Relaxed structures from a DFT study of Li on Bi's site in Bi2Te3 (R-3m)

They can include metastable forms and reference structures, such as a clean host or a free molecule. Learned potentials proposed many of the starting structures, and made any amorphous part.

A periodic cell (Bi19LiTe30, charge -2), relaxed in r2SCAN+rVV10:
50
Lattice="-10.9873 3.8061 0 -2.1975 6.3435 -10.4599 -2.1975 -8.8809 -10.4599" pbc="T T T"
Bi -13.193 -0.02 -18.879
Bi -8.772 0.059 -18.861
Te -11.004 -1.317 -17.154
Te -13.2 2.496 -17.167
Te -6.61 -1.288 -17.131
Te -13.173 -2.485 -14.258
Te -8.761 -2.486 -14.261
Te -4.363 -2.481 -14.267
Te -6.56 1.322 -14.286
Te -10.972 1.3 -14.223
Te -13.148 5.109 -14.223
Te -8.789 5.118 -14.249
Bi -10.986 -3.78 -12.529
Bi -6.562 -3.784 -12.504
Bi -13.154 0.025 -12.504
Bi -8.735 0.014 -12.499
Bi -4.391 0.011 -12.507
Bi -6.607 3.841 -12.52
Bi -13.212 7.643 -12.525
Bi -11.02 3.795 -12.44
Te -8.789 -5.061 -10.478
Te -4.409 -5.002 -10.451
Te -10.981 -1.259 -10.487
Te -6.559 -1.275 -10.481
Te -2.214 -1.254 -10.456
Te -8.777 2.536 -10.461
Te -4.406 2.535 -10.454
Te -6.607 6.33 -10.477
Te -10.994 6.355 -10.473
Bi -2.188 -6.288 -8.391
Bi -8.713 -2.578 -8.396
Li -4.383 -2.562 -8.363
Bi -11.045 1.216 -8.379
Bi -6.558 1.193 -8.358
Bi -2.278 1.19 -8.361
Bi -8.816 5.042 -8.424
Bi -4.402 5.074 -8.414
Te -6.542 -3.83 -6.761
Te -2.266 -3.831 -6.74
Te -4.421 -0.135 -6.708
Te -6.621 3.761 -6.673
Te -2.222 3.774 -6.675
Te -8.807 -0.069 -6.647
Te -11.034 3.735 -6.648
Te -2.2 -1.199 -3.812
Te -8.778 2.583 -3.812
Te -4.371 2.593 -3.811
Bi -6.596 1.272 -2.066
Bi -2.202 1.353 -2.023
Te -0.006 -0.003 -0.029

A periodic cell (Bi19LiTe30), relaxed in r2SCAN+rVV10:
50
Lattice="-10.9873 3.8061 0 -2.1975 6.3435 -10.4599 -2.1975 -8.8809 -10.4599" pbc="T T T"
Bi -8.686 -0.039 -18.937
Bi -13.184 0.013 -18.847
Te -6.672 -1.44 -17.114
Te -10.947 -1.232 -17.112
Te -13.203 2.542 -17.125
Te -13.134 -2.508 -14.279
Te -4.378 -2.485 -14.283
Te -10.909 1.333 -14.251
Te -13.225 5.133 -14.267
Te -8.787 -2.511 -14.225
Te -6.637 1.194 -14.122
Bi -13.185 0.068 -12.644
Bi -6.556 3.856 -12.567
Bi -10.978 -3.842 -12.505
Bi -6.582 -3.817 -12.489
Bi -4.396 0.017 -12.462
Bi -11.005 3.85 -12.497
Bi -13.208 7.617 -12.5
Bi -8.798 -0.046 -12.419
Te -8.765 -5.079 -10.459
Te -4.363 -5.054 -10.512
Te -6.574 -1.283 -10.458
Te -13.162 2.541 -10.469
Te -4.418 2.516 -10.469
Te -6.605 6.303 -10.461
Te -10.968 6.368 -10.452
Te -8.877 2.535 -10.37
Te -2.223 6.332 -10.425
Te -11.014 -1.337 -10.31
Li -4.358 -2.176 -8.734
Bi -8.836 -2.438 -8.527
Bi -10.993 1.384 -8.503
Bi -2.326 -6.432 -8.362
Bi -2.251 1.233 -8.37
Bi -4.403 4.976 -8.385
Bi -8.796 5.116 -8.352
Bi -6.54 1.217 -8.308
Te -5.827 -3.858 -6.835
Te -3 -3.896 -6.697
Te -4.385 -0.064 -6.698
Te -8.84 -0.032 -6.682
Te -11.031 3.773 -6.642
Te -6.627 3.755 -6.618
Te -2.197 3.771 -6.641
Te -2.179 -1.253 -3.813
Te -6.573 -1.224 -3.826
Te -8.782 2.566 -3.796
Te -4.36 2.581 -3.805
Bi -6.59 1.262 -2.047
Bi -2.179 1.387 -2.034

A periodic cell (Bi19LiTe30), relaxed in r2SCAN+rVV10:
50
Lattice="-10.9873 3.8061 0 -2.1975 6.3435 -10.4599 -2.1975 -8.8809 -10.4599" pbc="T T T"
Bi -13.126 0.076 -18.879
Bi -8.77 0.084 -18.892
Te -10.996 -1.272 -17.159
Te -6.601 -1.28 -17.166
Te -13.195 2.545 -17.153
Te -13.161 -2.497 -14.308
Te -8.752 -2.47 -14.288
Te -4.375 -2.484 -14.291
Te -10.99 1.304 -14.251
Te -6.572 1.32 -14.32
Te -8.877 5.02 -14.194
Te -13.134 5.086 -14.242
Bi -10.969 -3.772 -12.568
Bi -8.781 0.045 -12.556
Bi -4.381 0.043 -12.558
Bi -13.175 0.004 -12.515
Bi -6.612 3.799 -12.488
Bi -13.211 7.609 -12.511
Bi -6.556 -3.559 -12.396
Bi -11.113 3.741 -12.409
Te -4.414 -5.116 -10.559
Te -8.77 -5.047 -10.516
Te -10.986 -1.256 -10.518
Te -6.528 -1.307 -10.516
Te -4.416 2.509 -10.457
Te -6.608 6.329 -10.515
Te -2.302 -1.289 -10.409
Te -8.74 2.489 -10.413
Te -11.023 6.346 -10.448
Li -4.366 -2.967 -8.626
Bi -8.829 5.112 -8.452
Bi -4.384 5.14 -8.493
Bi -2.193 -6.251 -8.422
Bi -8.736 -2.571 -8.433
Bi -11.074 1.235 -8.404
Bi -2.188 1.325 -8.345
Bi -6.632 1.398 -8.25
Te -6.504 -3.762 -6.82
Te -2.304 -3.785 -6.765
Te -8.824 -0.049 -6.67
Te -10.996 3.762 -6.666
Te -6.658 3.876 -6.661
Te -2.167 3.869 -6.727
Te -4.419 0.375 -6.156
Te -4.399 2.301 -4.152
Te -2.166 -1.315 -3.83
Te -8.815 2.555 -3.83
Bi -6.662 1.181 -2.119
Bi -2.146 1.211 -2.122
Te -0.018 0.02 -0.075

A periodic cell (Bi37LiTe57, charge -2), relaxed in r2SCAN+rVV10:
95
Lattice="-4.3949 10.1496 -10.4599 -15.3822 3.8061 0 -4.3949 12.687 10.4599" pbc="T T T"
Te -4.396 10.148 -10.45
Bi -17.592 12.681 -8.43
Bi -13.186 12.698 -8.432
Bi -8.8 12.707 -8.437
Te -4.396 7.596 -6.734
Te -15.377 11.417 -6.733
Te -10.983 11.426 -6.737
Te -6.597 11.42 -6.736
Te -17.579 15.224 -6.737
Te -13.174 15.227 -6.748
Te -8.782 15.245 -6.721
Te -10.986 6.355 -3.714
Te -6.581 6.357 -3.706
Te -17.582 10.165 -3.708
Te -13.185 10.169 -3.716
Te -8.781 10.169 -3.714
Te -4.383 10.168 -3.715
Te -15.382 13.977 -3.698
Te -10.97 13.966 -3.711
Te -6.585 13.969 -3.713
Te -17.573 17.77 -3.691
Te -13.199 17.763 -3.736
Te -8.78 17.774 -3.721
Bi -13.182 5.079 -2.026
Bi -8.766 5.085 -2.019
Bi -4.377 5.164 -1.952
Bi -15.373 8.884 -2.023
Bi -10.966 8.905 -2.022
Bi -6.558 8.91 -1.999
Bi -17.557 12.705 -1.999
Bi -13.142 12.709 -2.012
Bi -8.72 12.674 -1.967
Bi -19.76 16.498 -1.996
Bi -15.41 16.476 -1.952
Bi -10.994 16.489 -2.024
Bi -6.591 16.496 -2.014
Bi -17.565 20.311 -2.007
Bi -13.184 20.272 -2.026
Bi -8.801 20.305 -2.025
Te -10.99 3.803 0
Te -6.594 3.809 0
Te -2.194 3.814 0.005
Te -13.184 7.61 -0.006
Te -8.784 7.612 -0.006
Te -4.395 7.684 0.018
Te -15.376 11.42 -0.004
Te -10.976 11.414 -0.005
Te -6.556 11.396 0.001
Te -17.613 15.203 0.02
Te -13.163 15.221 0.012
Te -8.788 15.228 0.003
Te -19.776 19.033 0.016
Te -15.372 19.044 0.023
Te -10.985 19.03 0.018
Te -21.977 22.837 0.011
Te -17.579 22.834 0.018
Te -13.183 22.837 0.016
Bi -10.983 6.34 2.027
Bi -15.396 6.355 2.027
Bi -13.177 10.142 2.022
Bi -10.985 13.922 2.026
Bi -13.224 17.725 2.029
Bi -8.799 17.724 2.033
Bi -15.408 21.548 2.04
Bi -19.791 21.551 2.043
Bi -11.007 21.551 2.029
Bi -6.573 6.433 2.072
Bi -8.707 10.113 2.072
Li -4.392 10.121 2.067
Bi -17.598 10.237 2.063
Bi -15.47 13.9 2.072
Bi -6.539 13.879 2.076
Bi -17.67 17.689 2.083
Te -15.379 8.889 3.715
Te -10.979 8.873 3.709
Te -6.519 8.911 3.692
Te -17.662 12.725 3.67
Te -13.177 12.667 3.72
Te -8.772 12.658 3.747
Te -19.782 16.355 3.659
Te -15.401 16.46 3.741
Te -10.989 16.46 3.729
Te -6.591 16.463 3.734
Te -17.586 20.285 3.738
Te -13.19 20.275 3.731
Te -6.593 11.441 6.748
Te -17.582 15.224 6.743
Te -13.179 15.226 6.748
Te -19.78 19.037 6.737
Te -15.378 11.417 6.751
Te -10.982 11.425 6.751
Te -8.791 15.265 6.766
Bi -15.374 13.953 8.44
Bi -10.957 13.982 8.454
Bi -6.599 13.99 8.45

A periodic cell (Bi37LiTe57), relaxed in r2SCAN+rVV10:
95
Lattice="-4.3949 10.1496 -10.4599 -15.3822 3.8061 0 -4.3949 12.687 10.4599" pbc="T T T"
Bi -8.783 12.747 -8.462
Bi -17.608 12.725 -8.435
Bi -13.169 12.721 -8.426
Te -4.416 7.648 -6.721
Te -6.606 11.442 -6.749
Te -15.384 11.473 -6.733
Te -10.965 11.47 -6.74
Te -17.594 15.243 -6.731
Te -13.196 15.241 -6.749
Te -8.788 15.25 -6.729
Te -10.974 6.364 -3.727
Te -6.575 6.415 -3.698
Te -17.585 10.238 -3.695
Te -13.185 10.212 -3.704
Te -8.769 10.195 -3.677
Te -4.425 10.219 -3.689
Te -15.399 14.008 -3.68
Te -10.912 13.982 -3.687
Te -6.589 13.974 -3.672
Te -13.243 17.727 -3.695
Te -8.788 17.748 -3.683
Te -17.597 17.766 -3.656
Bi -8.735 5.119 -2.038
Bi -4.373 5.128 -2.009
Bi -10.976 8.92 -2.013
Bi -17.618 12.787 -1.997
Bi -13.095 12.768 -2.031
Bi -11.031 16.504 -2.007
Bi -6.593 16.501 -1.98
Bi -17.6 20.312 -1.986
Bi -13.236 20.271 -2.028
Bi -8.795 20.278 -1.994
Bi -6.571 8.944 -1.931
Bi -15.378 9.137 -1.902
Bi -8.691 12.665 -1.904
Bi -19.782 16.529 -1.948
Bi -15.464 16.457 -1.905
Te -2.174 3.778 -0.054
Te -11.021 3.828 -0.03
Te -6.598 3.822 -0.018
Te -13.205 7.593 -0.045
Te -8.8 7.627 0.006
Te -4.393 7.595 -0.027
Te -15.376 11.423 -0.041
Te -10.997 11.427 0.003
Te -13.183 15.218 0.039
Te -11.025 19.043 0.026
Te -17.574 22.841 0.04
Te -21.99 22.851 0.031
Te -13.176 22.853 -0.029
Te -6.524 11.405 0.098
Te -17.676 15.221 0.12
Te -8.76 15.222 0.1
Te -19.792 19.048 0.087
Te -15.425 19.029 0.113
Li -4.405 9.779 1.842
Bi -15.4 6.356 2.001
Bi -11.013 6.363 2.032
Bi -13.168 10.106 2.037
Bi -8.858 17.799 2.039
Bi -19.8 21.638 2.033
Bi -15.362 21.604 2.047
Bi -10.991 21.59 2.03
Bi -6.605 6.45 2.068
Bi -8.719 10.146 2.072
Bi -17.605 10.193 2.056
Bi -11.039 13.928 2.06
Bi -13.189 17.757 2.067
Bi -17.588 17.899 2.123
Bi -15.506 14.007 2.175
Bi -6.659 14.071 2.169
Te -17.722 12.726 3.646
Te -15.387 8.87 3.709
Te -10.989 8.872 3.729
Te -6.5 8.952 3.673
Te -13.215 12.641 3.739
Te -13.168 20.309 3.747
Te -8.819 12.672 3.776
Te -15.391 16.515 3.803
Te -10.999 16.474 3.76
Te -6.653 16.609 3.768
Te -17.542 20.408 3.76
Te -19.764 16.955 4.235
Te -19.817 18.706 6.394
Te -6.66 11.322 6.745
Te -17.552 15.128 6.745
Te -13.195 15.236 6.744
Te -8.817 15.222 6.72
Te -15.388 11.403 6.771
Te -11.029 11.412 6.761
Bi -6.667 13.859 8.387
Bi -10.976 14.007 8.435
Bi -17.512 17.671 8.379
Bi -15.338 13.935 8.465
Te -4.404 12.691 10.439

A periodic cell (Bi37LiTe57, charge -2), relaxed in r2SCAN+rVV10:
95
Lattice="-4.3949 10.1496 -10.4599 -15.3822 3.8061 0 -4.3949 12.687 10.4599" pbc="T T T"
Te -4.393 10.147 -10.451
Bi -17.587 12.686 -8.417
Bi -13.181 12.707 -8.409
Bi -8.792 12.71 -8.423
Te -4.4 7.606 -6.7
Te -15.384 11.428 -6.693
Te -10.985 11.432 -6.7
Te -6.598 11.429 -6.702
Te -17.583 15.231 -6.702
Te -13.181 15.241 -6.697
Te -8.788 15.253 -6.683
Te -10.979 6.343 -3.754
Te -13.18 10.157 -3.756
Te -8.787 17.762 -3.762
Te -6.579 6.349 -3.738
Te -17.58 10.163 -3.74
Te -8.775 10.158 -3.744
Te -4.385 10.156 -3.747
Te -15.383 13.966 -3.735
Te -10.969 13.953 -3.745
Te -6.578 13.953 -3.741
Te -13.203 17.747 -3.731
Te -17.572 17.756 -3.732
Bi -13.187 5.074 -2.046
Bi -8.773 5.081 -2.032
Bi -4.384 5.158 -1.963
Bi -15.379 8.879 -2.039
Bi -10.973 8.895 -2.038
Bi -6.566 8.901 -2.006
Bi -17.565 12.705 -2.006
Bi -13.151 12.697 -2.029
Bi -8.723 12.664 -1.973
Bi -19.761 16.487 -2.003
Bi -15.419 16.467 -1.97
Bi -10.999 16.473 -2.035
Bi -6.601 16.493 -2.038
Bi -17.575 20.303 -2.029
Bi -13.196 20.267 -2.04
Bi -8.808 20.296 -2.047
Te -10.989 3.803 0.002
Te -6.595 3.805 -0.001
Te -2.193 3.807 0.001
Te -13.183 7.611 -0.003
Te -8.789 7.61 -0.004
Te -4.395 7.675 0.02
Te -15.377 11.419 0.002
Te -10.984 11.417 -0.007
Te -6.557 11.398 0.007
Te -17.616 15.202 0.02
Te -13.169 15.222 0.007
Te -8.786 15.229 0.002
Te -19.778 19.034 0.015
Te -15.374 19.038 0.016
Te -10.986 19.03 0.016
Te -21.973 22.837 0.009
Te -17.579 22.837 0.017
Te -13.182 22.842 0.016
Bi -10.976 6.348 2.048
Bi -15.39 6.36 2.043
Bi -13.171 10.147 2.048
Bi -10.98 13.933 2.042
Bi -13.215 17.736 2.041
Bi -8.791 17.734 2.044
Bi -15.4 21.554 2.05
Bi -10.998 21.557 2.041
Bi -6.569 6.437 2.089
Bi -8.703 10.119 2.09
Li -4.382 10.136 2.089
Bi -17.591 10.238 2.083
Bi -15.463 13.915 2.082
Bi -6.533 13.892 2.089
Bi -17.656 17.696 2.087
Bi -19.782 21.562 2.056
Te -6.512 8.929 3.697
Te -17.651 12.732 3.703
Te -19.78 16.383 3.692
Te -15.382 8.893 3.758
Te -10.979 8.88 3.759
Te -13.182 12.682 3.757
Te -8.774 12.669 3.778
Te -15.402 16.473 3.776
Te -10.99 16.477 3.761
Te -6.594 16.48 3.766
Te -17.587 20.292 3.769
Te -13.191 20.289 3.765
Te -15.373 11.413 6.707
Te -10.983 11.414 6.715
Te -6.591 11.414 6.705
Te -17.58 15.216 6.699
Te -13.175 15.218 6.712
Te -8.787 15.251 6.731
Te -19.777 19.031 6.701
Bi -15.381 13.95 8.419
Bi -10.964 13.979 8.439
Bi -6.604 13.974 8.427

A periodic cell (Bi37LiTe57), relaxed in r2SCAN+rVV10:
95
Lattice="-4.3949 10.1496 -10.4599 -15.3822 3.8061 0 -4.3949 12.687 10.4599" pbc="T T T"
Bi -17.602 12.731 -8.42
Bi -13.163 12.733 -8.402
Bi -8.772 12.752 -8.445
Te -4.412 7.662 -6.682
Te -15.389 11.487 -6.693
Te -10.968 11.477 -6.7
Te -6.605 11.457 -6.711
Te -17.6 15.255 -6.701
Te -13.19 15.26 -6.699
Te -8.79 15.26 -6.693
Te -10.97 6.351 -3.762
Te -6.58 6.387 -3.742
Te -17.579 10.225 -3.734
Te -13.183 10.202 -3.748
Te -8.772 10.184 -3.716
Te -4.422 10.216 -3.724
Te -15.393 14.001 -3.719
Te -10.919 13.972 -3.722
Te -6.584 13.958 -3.704
Te -13.24 17.713 -3.696
Te -8.8 17.736 -3.731
Te -17.592 17.757 -3.695
Bi -8.752 5.106 -2.048
Bi -4.384 5.126 -2.02
Bi -10.985 8.911 -2.029
Bi -6.581 8.929 -1.962
Bi -17.624 12.785 -2.014
Bi -13.11 12.76 -2.042
Bi -19.782 16.523 -1.955
Bi -11.033 16.491 -2.015
Bi -6.607 16.496 -2.008
Bi -17.611 20.304 -2.004
Bi -13.247 20.261 -2.039
Bi -8.804 20.266 -2.017
Bi -15.384 9.117 -1.934
Bi -8.707 12.659 -1.923
Bi -15.463 16.457 -1.928
Te -2.185 3.79 -0.051
Te -11.013 3.826 -0.029
Te -6.598 3.819 -0.02
Te -13.199 7.601 -0.037
Te -8.801 7.625 0.004
Te -4.394 7.603 -0.024
Te -15.375 11.412 -0.047
Te -11 11.426 0.005
Te -13.191 15.217 0.04
Te -11.022 19.041 0.029
Te -21.989 22.85 0.03
Te -17.575 22.847 0.04
Te -13.164 22.864 -0.028
Te -6.527 11.415 0.1
Te -17.669 15.212 0.111
Te -8.766 15.221 0.095
Te -15.44 19.015 0.109
Te -19.794 19.052 0.09
Li -4.394 9.79 1.857
Bi -15.395 6.366 2.017
Bi -10.982 21.6 2.045
Bi -10.999 6.37 2.053
Bi -6.591 6.45 2.081
Bi -13.161 10.114 2.064
Bi -17.599 10.206 2.079
Bi -8.709 10.154 2.092
Bi -11.031 13.935 2.08
Bi -13.188 17.769 2.081
Bi -8.845 17.807 2.057
Bi -17.598 17.877 2.143
Bi -19.793 21.646 2.052
Bi -15.352 21.616 2.061
Bi -15.492 14.016 2.181
Bi -6.658 14.067 2.167
Te -6.494 8.963 3.685
Te -17.704 12.738 3.69
Te -15.392 8.878 3.755
Te -10.983 8.877 3.776
Te -13.219 12.654 3.774
Te -8.825 12.686 3.815
Te -15.395 16.522 3.842
Te -11.006 16.49 3.793
Te -6.651 16.609 3.799
Te -13.173 20.326 3.782
Te -17.54 20.413 3.79
Te -19.802 16.913 4.246
Te -19.783 18.741 6.373
Te -6.655 11.315 6.713
Te -15.39 11.395 6.725
Te -11.027 11.394 6.725
Te -17.551 15.129 6.714
Te -13.189 15.219 6.708
Te -8.813 15.218 6.689
Bi -15.349 13.928 8.449
Bi -6.656 13.876 8.366
Bi -10.983 13.993 8.422
Bi -17.519 17.671 8.376
Te -4.404 12.689 10.439

A periodic cell (Bi19LiTe30), relaxed in HSE06 with forces of up to 0.13 eV/Å left:
50
Lattice="-10.9873 3.8061 0 -2.1975 6.3435 -10.4599 -2.1975 -8.8809 -10.4599" pbc="T T T"
Bi -13.132 0.075 -18.876
Bi -8.765 0.082 -18.905
Te -10.996 -1.271 -17.199
Te -6.607 -1.271 -17.198
Te -13.198 2.544 -17.187
Te -13.158 -2.498 -14.271
Te -8.756 -2.462 -14.252
Te -4.367 -2.469 -14.262
Te -6.573 1.316 -14.281
Te -10.999 1.296 -14.203
Te -8.868 5.025 -14.168
Te -13.129 5.087 -14.199
Bi -10.966 -3.773 -12.562
Bi -13.184 0.003 -12.504
Bi -8.783 0.05 -12.548
Bi -4.38 0.046 -12.549
Bi -6.61 3.803 -12.482
Bi -13.225 7.625 -12.512
Bi -6.548 -3.537 -12.384
Bi -11.11 3.74 -12.409
Te -4.416 -5.127 -10.563
Te -8.772 -5.045 -10.514
Te -10.992 -1.256 -10.521
Te -6.528 -1.316 -10.513
Te -4.414 2.512 -10.455
Te -6.606 6.33 -10.516
Te -2.297 -1.287 -10.411
Te -8.734 2.492 -10.415
Te -11.021 6.344 -10.45
Li -4.361 -2.985 -8.644
Bi -8.817 5.104 -8.452
Bi -4.383 5.146 -8.496
Bi -2.193 -6.251 -8.428
Bi -8.733 -2.574 -8.43
Bi -11.082 1.238 -8.41
Bi -2.178 1.331 -8.346
Bi -6.644 1.411 -8.251
Te -6.503 -3.78 -6.868
Te -2.302 -3.801 -6.799
Te -8.827 -0.044 -6.701
Te -10.99 3.766 -6.695
Te -6.641 3.865 -6.672
Te -2.18 3.857 -6.75
Te -4.412 0.406 -6.167
Te -4.406 2.254 -4.16
Te -2.178 -1.296 -3.814
Te -8.819 2.551 -3.803
Bi -6.666 1.173 -2.124
Bi -2.139 1.205 -2.117
Te -0.028 0.021 -0.078

A periodic cell (Bi19LiTe30, charge -2), relaxed in HSE06:
50
Lattice="-10.9873 3.8061 0 -2.1975 6.3435 -10.4599 -2.1975 -8.8809 -10.4599" pbc="T T T"
Bi -13.195 -0.017 -18.886
Bi -8.77 0.064 -18.869
Te -11.009 -1.308 -17.183
Te -6.607 -1.284 -17.164
Te -13.194 2.504 -17.19
Te -6.566 1.313 -14.251
Te -13.171 -2.488 -14.228
Te -8.766 -2.49 -14.233
Te -4.368 -2.483 -14.234
Te -10.981 1.296 -14.191
Te -13.155 5.102 -14.203
Te -8.786 5.115 -14.226
Bi -10.985 -3.78 -12.518
Bi -6.562 -3.78 -12.489
Bi -13.155 0.024 -12.491
Bi -8.734 0.009 -12.484
Bi -4.391 0.013 -12.495
Bi -6.612 3.842 -12.511
Bi -13.213 7.64 -12.516
Bi -11.027 3.796 -12.431
Te -8.791 -5.064 -10.479
Te -4.412 -5.008 -10.452
Te -10.982 -1.261 -10.491
Te -6.557 -1.275 -10.475
Te -2.214 -1.257 -10.455
Te -8.78 2.538 -10.467
Te -4.402 2.54 -10.457
Te -6.606 6.329 -10.481
Te -10.989 6.355 -10.475
Bi -2.184 -6.283 -8.399
Bi -8.71 -2.58 -8.406
Li -4.383 -2.57 -8.361
Bi -11.047 1.212 -8.39
Bi -6.55 1.192 -8.369
Bi -2.278 1.188 -8.378
Bi -8.813 5.041 -8.433
Bi -4.4 5.071 -8.423
Te -6.548 -3.825 -6.792
Te -2.256 -3.828 -6.773
Te -8.799 -0.064 -6.683
Te -4.413 -0.12 -6.747
Te -11.03 3.74 -6.685
Te -6.617 3.767 -6.701
Te -2.222 3.777 -6.705
Te -2.197 -1.207 -3.773
Te -8.78 2.58 -3.782
Te -4.373 2.594 -3.775
Bi -6.6 1.268 -2.058
Bi -2.203 1.358 -2.012
Te -0.008 -0.006 -0.03

A periodic cell (Bi19LiTe30, charge -1, net moment 1 μB), relaxed in HSE06:
50
Lattice="-10.9873 3.8061 0 -2.1975 6.3435 -10.4599 -2.1975 -8.8809 -10.4599" pbc="T T T"
Bi -13.177 -0.011 -18.878
Bi -8.745 0.061 -18.867
Te -10.992 -1.29 -17.171
Te -6.585 -1.273 -17.154
Te -13.165 2.511 -17.17
Te -6.584 1.319 -14.262
Te -13.185 -2.488 -14.237
Te -8.78 -2.49 -14.234
Te -4.38 -2.479 -14.243
Te -10.985 1.305 -14.208
Te -13.172 5.111 -14.22
Te -8.812 5.122 -14.221
Bi -11.001 -3.776 -12.518
Bi -6.574 -3.78 -12.494
Bi -13.159 0.026 -12.509
Bi -8.74 0.006 -12.487
Bi -4.403 0.018 -12.513
Bi -6.634 3.843 -12.513
Bi -13.233 7.646 -12.521
Bi -11.052 3.797 -12.434
Te -8.787 -5.052 -10.473
Te -10.982 -1.25 -10.488
Te -6.566 -1.254 -10.478
Te -2.231 -1.255 -10.451
Te -8.79 2.553 -10.464
Te -4.407 2.551 -10.455
Te -6.611 6.34 -10.481
Te -10.999 6.362 -10.473
Te -4.398 -4.993 -10.44
Bi -2.153 -6.289 -8.38
Bi -8.687 -2.562 -8.402
Bi -11.037 1.229 -8.391
Bi -6.543 1.216 -8.352
Bi -2.272 1.204 -8.367
Bi -8.806 5.057 -8.42
Bi -4.385 5.077 -8.421
Li -4.363 -2.609 -8.344
Te -6.52 -3.81 -6.792
Te -2.234 -3.82 -6.753
Te -4.407 -0.112 -6.74
Te -8.789 -0.045 -6.677
Te -11.022 3.753 -6.679
Te -6.607 3.784 -6.691
Te -2.21 3.792 -6.698
Te -2.224 -1.192 -3.776
Te -8.798 2.584 -3.784
Te -4.392 2.595 -3.779
Bi -6.619 1.28 -2.051
Bi -2.222 1.376 -2.007
Te -0.01 0.006 -0.023

A periodic cell (Bi19LiTe30), relaxed in DD-RSH-CAM:
50
Lattice="-10.9873 3.8061 0 -2.1975 6.3435 -10.4599 -2.1975 -8.8809 -10.4599" pbc="T T T"
Bi -13.133 0.074 -18.866
Bi -8.766 0.079 -18.893
Te -10.995 -1.275 -17.17
Te -6.608 -1.276 -17.166
Te -13.199 2.542 -17.161
Te -13.157 -2.494 -14.299
Te -8.748 -2.462 -14.279
Te -4.369 -2.473 -14.29
Te -6.571 1.321 -14.314
Te -10.995 1.299 -14.231
Te -8.871 5.029 -14.19
Te -13.127 5.09 -14.224
Bi -10.965 -3.774 -12.573
Bi -4.38 0.045 -12.562
Bi -8.78 0.05 -12.559
Bi -13.18 0.003 -12.517
Bi -6.61 3.802 -12.492
Bi -13.221 7.623 -12.521
Bi -6.549 -3.552 -12.396
Bi -11.108 3.74 -12.417
Te -4.412 -5.12 -10.559
Te -8.772 -5.044 -10.511
Te -10.989 -1.256 -10.52
Te -6.527 -1.314 -10.516
Te -4.415 2.511 -10.456
Te -6.607 6.33 -10.514
Te -2.3 -1.29 -10.413
Te -8.739 2.492 -10.413
Te -11.022 6.345 -10.45
Li -4.363 -2.975 -8.637
Bi -4.385 5.144 -8.484
Bi -2.196 -6.253 -8.417
Bi -8.733 -2.57 -8.423
Bi -11.082 1.239 -8.399
Bi -8.82 5.105 -8.442
Bi -2.184 1.323 -8.338
Bi -6.639 1.401 -8.245
Te -6.497 -3.777 -6.843
Te -2.313 -3.797 -6.775
Te -8.829 -0.047 -6.671
Te -10.991 3.76 -6.665
Te -2.181 3.852 -6.726
Te -6.645 3.859 -6.648
Te -4.419 0.373 -6.149
Te -4.399 2.289 -4.175
Te -2.177 -1.29 -3.837
Te -8.818 2.557 -3.834
Bi -6.661 1.181 -2.132
Bi -2.143 1.213 -2.126
Te -0.024 0.023 -0.076

A periodic cell (Bi19LiTe30, charge -2), relaxed in DD-RSH-CAM:
50
Lattice="-10.9873 3.8061 0 -2.1975 6.3435 -10.4599 -2.1975 -8.8809 -10.4599" pbc="T T T"
Bi -13.193 -0.02 -18.879
Bi -8.772 0.059 -18.861
Te -11.004 -1.317 -17.154
Te -13.2 2.496 -17.167
Te -6.61 -1.288 -17.131
Te -13.173 -2.485 -14.258
Te -8.761 -2.486 -14.261
Te -4.363 -2.481 -14.267
Te -6.56 1.322 -14.286
Te -10.972 1.3 -14.223
Te -13.148 5.109 -14.223
Te -8.789 5.118 -14.249
Bi -10.986 -3.78 -12.529
Bi -6.562 -3.784 -12.504
Bi -13.154 0.025 -12.504
Bi -8.735 0.014 -12.499
Bi -4.391 0.011 -12.507
Bi -6.607 3.841 -12.52
Bi -13.212 7.643 -12.525
Bi -11.02 3.795 -12.44
Te -8.789 -5.061 -10.478
Te -4.409 -5.002 -10.451
Te -10.981 -1.259 -10.487
Te -6.559 -1.275 -10.481
Te -2.214 -1.254 -10.456
Te -8.777 2.536 -10.461
Te -4.406 2.535 -10.454
Te -6.607 6.33 -10.477
Te -10.994 6.355 -10.473
Bi -2.188 -6.288 -8.391
Bi -8.713 -2.578 -8.396
Li -4.383 -2.562 -8.363
Bi -11.045 1.216 -8.379
Bi -6.558 1.193 -8.358
Bi -2.278 1.19 -8.361
Bi -8.816 5.042 -8.424
Bi -4.402 5.074 -8.414
Te -6.542 -3.83 -6.761
Te -2.266 -3.831 -6.74
Te -4.421 -0.135 -6.708
Te -6.621 3.761 -6.673
Te -2.222 3.774 -6.675
Te -8.807 -0.069 -6.647
Te -11.034 3.735 -6.648
Te -2.2 -1.199 -3.812
Te -8.778 2.583 -3.812
Te -4.371 2.593 -3.811
Bi -6.596 1.272 -2.066
Bi -2.202 1.353 -2.023
Te -0.006 -0.003 -0.029
